r²SCAN run on Nb (niobium metal) [No. 229], +1.5% strain along the [001] axis, no transverse cell relaxation finished: density of states within about 0.2 eV of the Fermi level = 1.499 states/eV per atom, mean Fermi velocity = 5.669 10⁵ m/s, Drude plasma energy (mean over directions) = 9.130 eV, Drude plasma energy (in the basal plane) = 9.167 eV, Drude plasma energy (along c) = 9.057 eV, resistivity times mean free path, ρλ (mean over directions) = 4.016 10⁻¹⁶ Ω m² [expt.: unstrained Nb (Im-3m): plasma energy 7.91 eV (from infrared Drude fit, optical), plasma energy 7.21 eV (from infrared Drude fit, optical), product of resistivity and mean free path 3.7 10⁻¹⁶ Ω m² (the empirical constant of Goodman and Kuhn)]